compound; space group; theory; remark; result; experimental value
MoBS3; No. 164; DFT-HSE06; -; theoretical direct gap E_g^dir 2.33 eV; -
BeLi2B; No. 216; DFT-PBE; -; E_form 0.20 eV per atom; -
Na2MnI4; I-42m; DFT-r2SCAN; -; average volume per atom 46.0 Å³ per atom; -
LiMnO3; Cc; DFT-r2SCAN; -; magnetic moment 0.00 μ_B/atom; -
C15 Ir2Sc; -; DFT-PBE; -; bulk modulus B 218 GPa; -
NiRb2O3; No. 63; DFT-r2SCAN; -; average volume per atom 19.6 Å³ per atom; -
Pt7DyCa2P3; No. 119; DFT-r2SCAN; 4f moments left out; magnetic moment 0.00 μ_B/atom; -
BiNaCs2Cl6; No. 225; DFT-r2SCAN; -; average volume per atom 32.2 Å³ per atom; volume 31.87 Å³/atom (298 K, diffraction)